First-principles data

Mo2CoS4 (C2/m), -2.25% biaxial strain in the (010) plane
functional: MACE-MPA-0 (machine-learned potential)
cell volume per atom: 14.9 Å³ per atom
observed: unstrained Mo2CoS4 (C2/m): volume 15.82 Å³/atom (diffraction)

trigonal In2GaP3 (#156)
functional: PBEsol
electron band mass: 0.07 m₀

tetragonal AgTlSe2 (#122)
functional: PBEsol
theoretical bandgap: 0.00 eV
observed: AgTlSe2 (phase not stated): band gap 0.7 eV

orthorhombic Hf2TiRuN4 (#47), at 4 GPa
functional: PBE
cell volume per atom: 10.7 Å³ per atom

ramsdellite MnO2 (#62), -3% biaxial strain in the (001) plane
functional: PBE+U
magnetic moment: 0.00 μB per atom

orthorhombic Ti3Co2Ge2Si (#63)
functional: PBE
formation energy from the elements: -0.59 eV/atom

tetragonal Mn3PtO (#115), -0.8% uniaxial strain along [110]
functional: MACE-MPA-0 (machine-learned potential)
remark: doubtful
strain energy: 0.186 meV atom⁻¹
uniaxial stress (tension positive): -0.481 GPa

monoclinic TaNbN (#8), -0.8% uniaxial strain along [100]
functional: r2SCAN
first-shell Ta bond distance (max.): 2.161 Å
mean lateral strain ε_lat: 0.236 %